DFT results

HISS predicts that Na2PdSe2 (Cmc21) has a calculated band gap of 1.97 eV.
HSE06 predicts that the (100) surface of Nb8Mn (I4/mmm) (9.7 Å film) has a calculated band gap of 0.00 eV.
r2SCAN predicts that CaAg2GeS4 (I222) has a calculated band gap of 0.66 eV.
HISS gives a slab model of the (101) surface of PdAuAl4 (~14 Å thick ({111} of the parent cubic lattice), outermost Al replaced by Ga) a calculated band gap of 0.00 eV.
r2SCAN+D3(BJ)-ATM gives TaNbAgS4 (P3m1) a calculated band gap of 0.00 eV.
PBEsol predicts that the (100) facet of CePtSi (I4_1md) (film 4.1 angstroms in thickness) has a calculated band gap of 0.00 eV. Experimentally, bulk CePtSi (I41md) has a band gap of 0 eV (a metal, no gap).
HSE06 gives the (100) facet of HfCuSi2 (P4/nmm) (film 5.5 angstroms in thickness) a calculated band gap of 0.00 eV.
GW (G₀W₀@HSE06) gives In3Al2GaAs3Sb3 (P31m) a calculated band gap of 0.69 eV.
HISS predicts that the (11-20) facet of RhCu2Al3 (P-3m1) (film 6.3 angstroms in thickness) has a calculated band gap of 0.00 eV.
HSE06 gives the (100) facet of CdHg2Te3 (I-4m2) (film 6.9 angstroms in thickness) a calculated band gap of 1.59 eV.
LDA (VWN) predicts that a sheet of BSe (P-3m1) (3 layers) has a calculated band gap of 2.16 eV.
PBE0@PBE gives a slab model of the (001) surface of ZrO2 (approximately 8 Å thick, with Se on the outermost O sites) a calculated band gap of 2.57 eV.
HISS predicts that the (010) facet of TiTa2Se4 (C2/m) (film 8.5 angstroms in thickness) (remark: doubtful) has a calculated band gap of 0.55 eV.
r2SCAN+SOC predicts that the (110) facet of Li2PtAl (F-43m) (film 10.6 angstroms in thickness) has a calculated band gap of 0.00 eV.
r2SCAN gives the (10-11) surface of Au4Zn (R-3m) (7.5 Å film) a calculated band gap of 0.00 eV.
r2SCAN gives the (100) facet of Ba2SrAg (Pnma) (film 8.5 angstroms in thickness) a calculated band gap of 0.00 eV.
HSE06 gives the (001) facet of LaRuIn4 (Pmma) (film 14.8 angstroms in thickness) a calculated band gap of 0.00 eV.
HSE06 predicts that a slab model of the (101) surface of Mn2Co4Ga2C (approximately 8 Å thick, indexed in the ordered unit cell, with Rh on the outermost Co sites) has a calculated band gap of 0.00 eV.
r2SCAN gives a two-dimensional (2D) nanosheet of PdZrMoSe6 (Cm) (1-layer) a calculated band gap of 0.00 eV.
BEEF-vdW gives InSeF (C2/m) a calculated band gap of 1.34 eV.
HSE06 gives the (100) surface of CoAgCu (C2/m) (11.9 Å film) a calculated band gap of 0.00 eV.
HSEsol gives the (100) facet of Hf2CoGe2 (P4/mbm) (film 12.4 angstroms in thickness) a calculated band gap of 0.00 eV.
GW (G₀W₀@r2SCAN) predicts that TlCl (Fm-3m) has a calculated band gap of 3.95 eV. In experiments on TlCl (Pm-3m), the band gap is 3.22 eV (indirect).
MS-PBEl predicts that the (100) facet of IrCuB (Fdd2) (film 8.6 angstroms in thickness) has a calculated band gap of 0.00 eV.